First-principles data

Cu$_4$HfLi [F$\bar{4}$3m, No. 216] by DFT (r2SCAN) → density 8.96 g/cm³, energy above competing phases 39 meV/atom, cohesive energy 4.01 eV/atom, states at Fermi level 0.56 per eV per atom
Ag$_3$AsCa$_3$Ge$_2$ [P$\bar{6}$2m, No. 189] by PET-OMAD, quasi-harmonic to first order (on a structure that the potential relaxed and DFT didn't) → mean Grüneisen parameter at 300 K by a learned potential 1.96
Br$_6$Hg$_3$Te$_2$Zr [C2/c, No. 15] by r2SCAN+rVV10 → formation energy -0.9 eV/atom
alpha-BLi$_3$N$_2$ by DFT (r2SCAN) → electronic permittivity by r2SCAN 3.65
O$_6$SnSrTi$_2$ [R3m, No. 160] by DFT (r2SCAN) → calculated Kane energy of the transition across the least direct gap 0.07 eV
La2Ge5Si [Amm2] by r2SCAN+rVV10 → magnetic moment 0.0 μB/atom
LiSn [P4/mmm] by DFT (r2SCAN) → formation energy -0.3 eV/atom [expt.: LiSn (ζ): formation enthalpy -70.2 kJ/mol]
Nb$_6$O$_{26}$Si$_4$Sr$_3$ [Cm, No. 8] by DFT (r2SCAN) → formation energy -3.0 eV/atom
Cs$_2$KS$_{10}$Sc$_3$Zr$_2$ [Cm, No. 8] by DFT (r2SCAN) → electronic permittivity 5.24
BaHInSn [P3m1, No. 156] by DFT (r2SCAN) → volume 27 Å³/atom
CoKO$_2$ [P6$_3$/mmc, No. 194] by r2SCAN+rVV10 → magnetic moment 0.0 μB/atom
Bi$_5$Hg$_2$Li$_3$Na$_2$ [P3m1, No. 156] by r2SCAN+rVV10 → magnetic moment 0.0 μB/atom
Cr$_2$PbSe$_4$ [P2/m, No. 10] by r2SCAN+rVV10 → volume 24 Å³/atom
CaMnZnP₂ [P3m1] by DFT (r2SCAN) → magnetic moment 0.0 μB/atom
T′-La$_2$O$_4$Pd [I4/mmm, No. 139] by DFT (r2SCAN) → volume 15 Å³/atom [expt.: volume 14.82 Å³/atom (diffraction)]
MgMnSSe [Pna2$_1$, No. 33] by DFT (r2SCAN) → electron effective mass 2.05 m_e
CuScSn [P6$_3$mc, No. 186] by PBEsol, quasi-harmonic to first order → mean linear thermal expansion at 300 K by PBEsol 11.7 10⁻⁶/K, mean linear thermal expansion from 300 to 1000 K by PBEsol 12.2 10⁻⁶/K, mean Grüneisen parameter at 300 K by PBEsol 1.53, thermal pressure coefficient at 300 K by PBEsol 3.24 MPa/K
BeTh3As2O4 [I-4m2], temperature: 300 by Boltzmann equation in PET-MAD, on a structure that the potential relaxed and DFT didn't → share of the lattice thermal conductivity that is tunnelling between modes at 300 K by the Boltzmann equation in a learned potential 3 %, share of the heat-carrying phonons' scattering that is by four-phonon collisions at 300 K by the Boltzmann equation in a learned potential 4 %, free path beyond which half of the heat is carried at 300 K by the Boltzmann equation in a learned potential 26.5 nm
BiSbO3 [F-43m] by r2SCAN+rVV10 (remark: without LO-TO splitting) → highest zone-center phonon 690 cm-1
As$_4$BeGa$_4$Te [R3m, No. 160] by DFT (r2SCAN) → magnetic moment 0.0 μB/atom
Ba$_2$MgO$_6$Te [Fm$\bar{3}$m, No. 225] by r2SCAN+rVV10 → volume 13 Å³/atom
AlFeRh$_2$ [Fm$\bar{3}$m, No. 225] by DFT (r2SCAN) → density 8.99 g/cm³, cohesive energy 5.51 eV/atom, states at Fermi level 0.949 per eV per atom
Ag$_6$GaZn [Fm$\bar{3}$m, No. 225] by DFT (r2SCAN) → magnetic moment 0.0 μB/atom
NbO$_4$Sr$_2$ [P4/mmm, No. 123] by DFT (r2SCAN) → magnetic moment 0.0 μB/atom